First-principles data

[r2SCAN meta-GGA] EuMgF4 (Cmcm): mass per unit volume = 5.20 g/cm³, ΔE vs. competing phases = 54 meV/atom, E_coh per atom = 5.14 eV atom⁻¹ [measured: density = 5.21 g/cm³ (X-ray density, X-ray powder diffraction)]
[r2SCAN meta-GGA] KNbF6 (potassium niobium fluoride) (P42/mcm): average volume per atom = 17 Å^3/atom [measured: KNbF6 (P-4c2): volume = 16.85 Å³/atom (diffraction)]
[r²SCAN+rVV10] Hf3Zr2CoSb3 (hafnium zirconium cobalt antimonide) (P63/mcm): maximum local magnetic moment = 1.10 μ_B, saturation magnetic polarisation J_s = 0.00 T, abs((N_↑ − N_↓)/(N_↑ + N_↓)) at E_F = 0.0 %, magnetic energy difference ΔE = E_other − E_FM (lowest-energy other order) = -25.4 meV per magnetic atom
[r²SCAN+rVV10] Ba2HfTe4 (barium hafnium telluride) (C2/m): net spin moment = 0.0 μB per atom
[r2SCAN meta-GGA] Mn2ScMoO6 (manganese scandium molybdenum oxide) (R3): enthalpy of formation = -2.4 eV atom⁻¹
[r2SCAN meta-GGA] Pt3Zn3Sn4 intermetallic (Im-3m): average volume per atom = 20 Å^3/atom
[r²SCAN+rVV10, at 300 K with vibrations] La2ZnO2Cl4 (P-4m2): V(300 K) from r2SCAN with phonon contributions = 21.00 Å^3/atom
[r²SCAN+U] Cs3FeCl5 (cesium iron chloride) (Cmcm): enthalpy of formation = -1.9 eV atom⁻¹
[r²SCAN+U] Mn2TiMoO6 (P1): mass per unit volume = 5.14 g/cm³, ΔE vs. competing phases = 25 meV/atom
[rev-vdW-DF2] BiAuS2 (bismuth gold sulfide) (C2/m): mass per unit volume = 7.78 g/cm³
[r²SCAN+U] CuV2O6 (I4122): enthalpy of formation = -1.9 eV atom⁻¹
[HSE06+D3] B4Se5S (P21/c): net spin moment = 0.0 μB per atom
[DFT (PBE)] Mg3BN3 (P63/mmc): net spin moment = 0.0 μB per atom
[DFT (PBE)] L21 Ru2FeSn: enthalpy of formation = 0.0 eV atom⁻¹
[r2SCAN meta-GGA] ferroelectric RbH2PO4 (Fdd2): K_0 = 27 GPa
[r2SCAN meta-GGA] Mg2BN2Br (C2/c): mass per unit volume = 3.00 g/cm³, ΔE vs. competing phases = 6 meV/atom, E_coh per atom = 4.69 eV atom⁻¹ [measured: Mg2BN2Br (monoclinic): density = 3.004 g/cm³ (powder, X-ray density)]
[r2SCAN meta-GGA] BaFe2Se4 (barium iron selenide) (I422): average volume per atom = 28 Å^3/atom
[r²SCAN+rVV10] Tl3SbTeSe2 (P21): shear modulus μ = 10 GPa, E-modulus = 26 GPa
[HSE06 hybrid DFT] BiGeSbO6 (P312): average volume per atom = 13 Å^3/atom
[r2SCAN meta-GGA] FeCoRhSi (iron cobalt rhodium silicide) (F-43m): net spin moment = 1.4 μB per atom
[HSE06 hybrid DFT] Ba2EuBiO6 (R-3): maximum local magnetic moment = 5.87 μ_B, saturation magnetic polarisation J_s = 0.43 T, magnetic energy difference ΔE = E_other − E_FM (lowest-energy other order) = 0.0 meV per magnetic atom
[r2SCAN meta-GGA] MnGa3 intermetallic (Pm-3m): mass per unit volume = 6.97 g/cm³, E_coh per atom = 2.97 eV atom⁻¹, DOS at the Fermi level = 0.427 per eV per atom
[r²SCAN+U] LiMn2GeO6 (P-1), element: Li: average Li binding energy = 4.30 eV atom⁻¹, V_avg for 100% Li extraction = 4.30 V, volume expansion on Li insertion, relative to the empty host = 8.2 %, energy above the convex hull of competing phases for the host emptied of all lithium = 113 meV/atom, average voltage for complete lithium deintercalation = 4.30 V
[r2SCAN meta-GGA] U4CPS2 (R-3m) (remark: the magnetic order is undecided): net spin moment = 0.1 μB per atom